Q: What does r2SCAN shifted to the HSE06 gap give for SrTi4(AsO4)6 (R-3)?
A: The refractive index in the long-wavelength limit is 1.86, the high-frequency dielectric constant ε∞ is 3.45, the real part of the complex refractive index at 589 nm is 1.90, the long-wavelength Δn is 0.009, the Δn at 589 nm is 0.008 and the Abbe coefficient is 27.

Q: What does r2SCAN give for Sr2NiPt3Ga4 (P-4m2)?
A: The V/N is 19.3 Å^3/atom.

Q: What does r2SCAN give for EuGe3 (P6_3/mmc)?
A: The density of states at the Fermi level is 0.44 per eV per atom.

Q: What does r2SCAN give for La4RuSn3 (Pmm2)?
A: The La 5d PDOS at EF (states/eV/La atom) is 0.70, the La 4f PDOS at EF (states/eV/La atom) is 0.062, the Ru 4d PDOS at EF (states/eV/Ru atom) is 0.26, the Sn 5s PDOS at EF (states/eV/Sn atom) is 0.016 and the Sn 5p PDOS at EF (states/eV/Sn atom) is 0.28.

Task: estimate the r2SCAN result for YMn2CP (Cmcm).
Answer: Bader partial charge averaged over Y sites 1.85 e, Bader partial charge averaged over Mn sites 0.64 e, Bader partial charge averaged over C sites -1.71 e and Bader partial charge averaged over P sites -1.43 e

Q: What does r2SCAN+U give for InV2O5 (Cmcm) (remark: metallic, and in good metals electrons carry most of the heat)?
A: The bulk modulus divided by modulus of rigidity is 2.68, the longitudinal sound velocity vL is 7.17 km/s, the transverse wave speed cT is 3.58 km/s, the average sound velocity is 4.02 km/s, the Debye temperature (ΘD) is 521 K and the theoretical minimum κL is 1.5 W/m·K.

Task: estimate the r2SCAN result for Y2NiIr4P3 (P-4m2).
Answer: density of states at the Fermi level 0.29 per eV per atom

Task: estimate the r2SCAN+rVV10 result for Rb2BeI4 (P21/m).
Answer: Rb 4p orbital occupancy per atom 6.0, occupied Rb 4p band center relative to the valence band maximum -9.93 eV, I 5p orbital occupancy per atom 5.4 and occupied I 5p band center relative to the valence band maximum -1.18 eV

Task: estimate the r2SCAN result for Gd2Fe2I (P6_3/mmc).
Answer: Bader partial charge averaged over Gd sites 1.39 e, Bader partial charge averaged over Fe sites -0.98 e and Bader partial charge averaged over I sites -0.83 e

Task: estimate the r2SCAN result for Ca2Mg2As3 (C2/m).
Answer: average volume of calcium atoms by Bader partitioning 14.6 Å³, average volume of magnesium atoms by Bader partitioning 6.7 Å³ and average volume of arsenic atoms by Bader partitioning 41.0 Å³

Q: What does r2SCAN+rVV10 give for antimony(III) oxide (C2/m)?
A: The ∂Eg/∂p is -85.9 meV/GPa, the calculated dE_g/d ln V is 1.94 eV, the calculated change in the smallest direct energy gap per unit volumetric strain is 1.39 eV and the hydrostatic bulk modulus is 22.5 GPa.
In experiments on Sb2O3 (Pccn), the bulk modulus is 27 GPa (powder, high-pressure X-ray diffraction).

Q: What does r2SCAN+rVV10 give for fluorite-type strontium chloride (Fm-3m)?
A: The electron DOS effective mass is 1.1 m0, the effective density of states in the conduction band at 300 K is 3e+19 cm^-3, the splitting between the lowest and second-lowest conduction bands is 0.72 eV, the hole effective mass is 1.1 m0, the valence band DOS mass is 3.9 m0 and the effective DOS Nv (T = 300 K) is 2e+20 cm^-3.